CoPd3GeSi3 in Pm | optB86b-vdW | volume 14.3 Å³ per atom
ordered PbS0.2Se0.8 in Immm, +1.2% uniaxial strain along [001] | r2SCAN | volume 29.0 Å³ per atom
LiAsF6 in R-3, -1% uniaxial strain along [11-20] | PET-OMAD-S (machine-learned potential) | volume 12.2 Å³ per atom
SnSeTe in P3m1 | PBE+D3(BJ) | volume 27.5 Å³ per atom
Tm2HfV2Sb6 in Pmmn | PBE | volume 23.2 Å³ per atom
Mg4Zn4S5Se3 in R3m, -2% biaxial strain in the (0001) plane | PBEsol | volume 21.5 Å³ per atom
fcc Rh | PBEsol | volume 13.5 Å³ per atom [observed: volume 13.75 Å³/atom (diffraction)]
Cs2SnBrI5 in I4mm | r2SCAN | volume 44.8 Å³ per atom
InGa3Al2As6 in P3m1 | PBE | volume 24.6 Å³ per atom
Na3Ta2NbO9 in P-3m1 | SevenNet-l3i5 (machine-learned potential) | volume 12.7 Å³ per atom
forsterite (Mg2SiO4) in Pnma | SevenNet-l3i5 (machine-learned potential) | volume 10.7 Å³ per atom [observed: volume 10.37 Å³/atom (diffraction)]
WMo6C7 in P-6m2, -1.6% biaxial strain in the (11-20) plane | MACE-MPA-0 (machine-learned potential) | volume 10.1 Å³ per atom
ordered Ga2.5Al0.5N2As in P3m1 | PET-MAD-S 1.6 (machine-learned potential) | volume 14.5 Å³ per atom
TaWCr2P4 in Amm2 | r2SCAN | volume 13.7 Å³ per atom
Al2Ni in P-3m1 | revPBE | volume 14.0 Å³ per atom
Cr6Zn6B in Fd-3m | PBE | volume 13.4 Å³ per atom
AlGaMgO4 in R3m | PBE | volume 10.6 Å³ per atom
P in Cmce | r2SCAN+D3(BJ) | volume 19.4 Å³ per atom [observed: volume 19.03 Å³/atom (293 K, diffraction)]
ordered Mg0.375Zn0.625O in Pm, Pm order with 54% unlike pairs | PBEsol | volume 11.9 Å³ per atom
RuCoSn2 in P2_1, -0.5% biaxial strain in the (010) plane | SevenNet-0 (machine-learned potential) | volume 16.9 Å³ per atom
Ba2NbSnO6 in I4/m | r2SCAN | volume 14.9 Å³ per atom
ilmenite NaSbO3 in R-3 | PBEsol | volume 13.2 Å³ per atom [observed: volume 12.92 Å³/atom (diffraction)]
ordered MgSe0.8Te0.2 in Imm2 | PET-OMAD-S (machine-learned potential) | volume 27.4 Å³ per atom
Mo3TiSe8 in Pmm2 | GFN1-xTB (tight binding) | volume 20.1 Å³ per atom
Ba3Ti2ZrO9 in Cmmm | rigid-ion Morse (force field) | volume 13.5 Å³ per atom
TiCrNb2N4 in P3m1, at 2.5 GPa | PBEsol | volume 9.7 Å³ per atom
TaV2Si3C6 in P3m1 | PBEsol | volume 11.2 Å³ per atom
Ba2Zn3As2O2 in I4/mmm | PBEsol | volume 18.6 Å³ per atom
ordered Ta0.5Nb0.5C in P3m1 | PBE | volume 11.3 Å³ per atom
PtTe in R-3m, -1.2% biaxial strain in the (10-10) plane | optB88-vdW | volume 24.1 Å³ per atom [observed: unstrained PtTe (R-3m): volume 22.65 Å³/atom (diffraction)]
GeSi2N4 in P2_1/m, +0.8% biaxial strain in the (001) plane | PET-OMAD-S+D3(BJ) (machine-learned potential) | volume 11.0 Å³ per atom
ordered Ga0.5Al0.5 in R-3m, -3% biaxial strain in the (10-10) plane | LDA | volume 16.3 Å³ per atom